Simulation summary

TiAlTa2O8 (I-4), on the lattice of YAlTa2O8
functional: r2SCAN meta-GGA
net spin moment: 0.08 μB per atom

Cd3MnTe4 (R3m, #160)
functional: AM05
net spin moment: 0.62 μB per atom

Co3FeY2 (R-3m, #166)
functional: GGA-PBEsol
net spin moment: 0.73 μB per atom

Fe2Ni3Pt5 (C2/m, #12)
functional: BEEF-vdW
net spin moment: 0.97 μB per atom

TiBi2FeO6 (R-3), +3% biaxial strain in the (0001) plane, other dimensions held
functional: r2SCAN meta-GGA
net spin moment: 0.40 μB per atom

CoIr4Ta3 (P4/mmm, #123)
functional: PBEsol+SOC
net spin moment: 0.30 μB per atom

C15 ZrFe2 (Fd-3m)
functional: GGA-PBEsol
net spin moment: 0.97 μB per atom
measured: saturation moment per atom 1.153 μB (single crystal, 4.2 K, saturation magnetization)

HfTe4V2 (Cm, #8)
functional: r2SCAN meta-GGA
net spin moment: 0.00 μB per atom

B2Ba2CoO6 (R-3m, #166)
functional: DFT-LDA
net spin moment: 0.27 μB per atom

Sr2CuP2O8 (C2/m)
functional: HLE17
net spin moment: 0.08 μB per atom

Hf2FeSi (Pmmn)
functional: GGA-PBEsol
net spin moment: 0.04 μB per atom

BaYMn4P4 (P4/mmm), at 6 GPa
functional: DFT-LDA
net spin moment: 0.12 μB per atom

MnIrCoSn (F-43m)
functional: GGA-PBEsol
net spin moment: 1.25 μB per atom

Co3Ni2Pt6Rh (I4/mmm, #139)
functional: HISS
remark: doubtful: the cell isn't fully relaxed
net spin moment: 1.07 μB per atom

monoclinic gadolinium orthoniobate, uniaxial strain ∥ [010]: +1%
functional: GGA-PBEsol
net spin moment: 1.17 μB per atom

HfCrAu6 (P4/mmm)
functional: DFT-LDA
remark: not the ground state
net spin moment: 0.59 μB per atom